Experiment gives Ga2Sn2S5 (Pna21) a volume of 23.33 Å³/atom (diffraction). revPBE+D3 gives Ga₂Sn₂S₅ in Pna2₁ a volume per atom of 22.4 Å³/atom.
r²SCAN gives HfAu₂ in I4/mmm a volume per atom of 18.3 Å³/atom.
Experiment gives RbPb2Br5 (I4/mcm) a volume of 32.05 Å³/atom (diffraction). AM05 gives RbPb₂Br₅ in I4/mcm a volume per atom of 33.9 Å³/atom.
Experiment gives MgTe (P63mc) a volume of 33.00 Å³/atom (diffraction). r²SCAN gives wurtzite magnesium telluride in P6₃mc a volume per atom of 33.8 Å³/atom.
Experimentally, AlO(OH) (Pnma) has a volume of 7.37 Å³/atom (diffraction). r²SCAN0 gives diaspore (aluminium oxyhydroxide) a volume per atom of 7.2 Å³/atom.
When Cr2SiO4 (Fddd) is measured, the volume is 10.89 Å³/atom (diffraction). r²SCAN+rVV10 gives Cr₂SiO₄ (chromium(II) orthosilicate) in Fddd a volume per atom of 10.7 Å³/atom.
Experimentally, Pr2O3 (P321) has a volume of 15.40 Å³/atom (diffraction). optB86b-vdW predicts that A-type praseodymium(III) oxide has a volume per atom of 15.8 Å³/atom.
In experiments on Bi3O4Cl (C2/c), the volume is 18.66 Å³/atom (293 K, diffraction). PBE gives Bi₃O₄Cl in C2/c a volume per atom of 19.9 Å³/atom.
OFR2 predicts that gamma'-MoC in P63/mmc has a volume per atom of 10.4 Å³/atom.
In experiments on Mg(OH)2 (P-3m1), the volume is 8.15 Å³/atom (diffraction). AFQMC gives brucite magnesium hydroxide in P3̄m1 (on the r2SCAN+rVV10 structure) (remark: in a supercell of 15 atoms, carried to the infinite crystal by the RPA) a volume per atom of 8.1 Å³/atom.
HSE06 gives 211 MAX phase Ti₂AlC a volume per atom of 13.7 Å³/atom.
When MgSiP2 (I-42d) is measured, the volume is 20.65 Å³/atom (diffraction). PBE predicts that chalcopyrite MgSiP2 in I-42d has a volume per atom of 21.2 Å³/atom.